{"formula": "Pb2MgSnSe4", "sg": "#10", "case": "ε_[010] = +0.75%, uniaxial", "xc": "HISS", "mean atomic volume [A^3/atom]": 26.6}
{"formula": "MgAlIn2", "sg": "I-4m2", "case": "+3% biaxial strain in the (001) plane", "xc": "DFT-HSE06", "mean atomic volume [A^3/atom]": 23.3}
{"formula": "Ga2AlPTe3", "sg": "#8", "xc": "r²SCAN+SOC", "mean atomic volume [A^3/atom]": 28.0}
{"formula": "W2VMo", "sg": "#225", "xc": "MACE-MPA-0 (machine-learned potential)", "mean atomic volume [A^3/atom]": 15.3}
{"formula": "NiSnF6", "sg": "#148", "case": "ε_[0001] = -2%, uniaxial", "xc": "DFT (LDA)", "mean atomic volume [A^3/atom]": 11.7, "lab value": "unstrained NiSnF6 (R-3): volume = 13.18 Å³/atom (diffraction)"}
{"formula": "Sc3GeC", "sg": "#221", "xc": "SevenNet-0 (machine-learned potential)", "mean atomic volume [A^3/atom]": 17.4}
{"formula": "Ge3Si4", "sg": "R-3m", "xc": "DFT-PBEsol", "mean atomic volume [A^3/atom]": 21.1}
{"formula": "iron monosilicide", "sg": "#221", "case": "under 12 GPa", "xc": "DFT (LDA)", "mean atomic volume [A^3/atom]": 9.5}
{"formula": "monoclinic barium bismuthate", "sg": "#12", "case": "(001) plane strained biaxially by +1%", "xc": "DFT-r2SCAN", "mean atomic volume [A^3/atom]": 16.8, "lab value": "unstrained BaBiO3 (C2/m): volume = 16.35 Å³/atom (diffraction)"}
{"formula": "Ti2BC", "sg": "#38", "xc": "MS-PBEl", "mean atomic volume [A^3/atom]": 9.9}
{"formula": "Bi2AsS", "sg": "R-3m", "xc": "DFT-HSE06", "mean atomic volume [A^3/atom]": 25.8}
{"formula": "Ba3SrAsSbBr2", "sg": "#6", "xc": "DFT-HSE06", "mean atomic volume [A^3/atom]": 39.7}
{"formula": "TiNb2Pt", "sg": "#131", "xc": "DFT-r2SCAN", "mean atomic volume [A^3/atom]": 16.8}
{"formula": "niobium", "sg": "#70", "case": "(010) plane strained biaxially by +1.5%", "xc": "PET-OMAD-S (machine-learned potential)", "mean atomic volume [A^3/atom]": 18.0, "lab value": "unstrained Nb (Im-3m): volume = 17.98 Å³/atom (diffraction)"}
{"formula": "Cs3RbAu2P2", "sg": "#6", "case": "(001) plane strained biaxially by +3%", "xc": "DFT-r2SCAN", "mean atomic volume [A^3/atom]": 35.1}
{"formula": "Ta2NbW3C4", "sg": "#6", "xc": "DFT-PBEsol", "mean atomic volume [A^3/atom]": 12.0}
{"formula": "Pb2Ge3", "sg": "#166", "xc": "DFT-PBEsol", "mean atomic volume [A^3/atom]": 28.5}
{"formula": "Cd3ZnS4", "sg": "P-43m", "case": "at 6 GPa", "xc": "PET-OMat-S (machine-learned potential)", "mean atomic volume [A^3/atom]": 22.5}
{"formula": "SrZrAu2", "sg": "#123", "xc": "PET-OMat-S (machine-learned potential)", "mean atomic volume [A^3/atom]": 23.9}
{"formula": "Si7C", "sg": "Pmm2", "case": "-2.4% uniaxial strain along [100]", "xc": "DFT-HSE06", "mean atomic volume [A^3/atom]": 16.9}
{"formula": "TaNb2Mo3", "sg": "#65", "xc": "mBEEF", "mean atomic volume [A^3/atom]": 16.3}
{"formula": "Mn4Pd3Cu", "sg": "P4/mmm", "xc": "DFT-r2SCAN", "remark": "not the ground state", "mean atomic volume [A^3/atom]": 14.6}
{"formula": "Hg2Zn4Se3Te3", "sg": "P3m1", "xc": "DFT-PBEsol", "mean atomic volume [A^3/atom]": 27.2}
{"formula": "Bi4S4Br2ICl", "sg": "#42", "xc": "DFT (LDA)", "mean atomic volume [A^3/atom]": 29.8}
{"formula": "Co4Al3Ge", "sg": "#123", "case": "(001) plane strained biaxially by -3%", "xc": "BEEF-vdW", "mean atomic volume [A^3/atom]": 11.5}
{"formula": "TaNiRhZn", "sg": "#119", "xc": "SevenNet-l3i5 (machine-learned potential)", "remark": "doubtful: it relaxed to a cell whose proportions differ from the given one's by over 8%", "mean atomic volume [A^3/atom]": 14.1}
{"formula": "Ag2Al2SeS3", "sg": "#5", "xc": "DFT-PBEsol", "mean atomic volume [A^3/atom]": 21.5}
{"formula": "YV2Ga2", "sg": "#139", "xc": "PET-OMat-S (machine-learned potential)", "mean atomic volume [A^3/atom]": 17.8}
{"formula": "Sn4Zn2S3Se3", "sg": "#156", "xc": "DFT-PBEsol", "mean atomic volume [A^3/atom]": 28.9}
{"formula": "CdBe2STe2", "sg": "C222", "xc": "DFT-HSE06", "mean atomic volume [A^3/atom]": 21.1}
{"formula": "MgHg2ZnSe4", "sg": "R3m", "case": "+0.8% uniaxial strain along [0001]", "xc": "DFT-PBEsol", "mean atomic volume [A^3/atom]": 26.5}
{"formula": "BaSrCuGe", "sg": "#160", "xc": "optB88-vdW", "mean atomic volume [A^3/atom]": 34.6}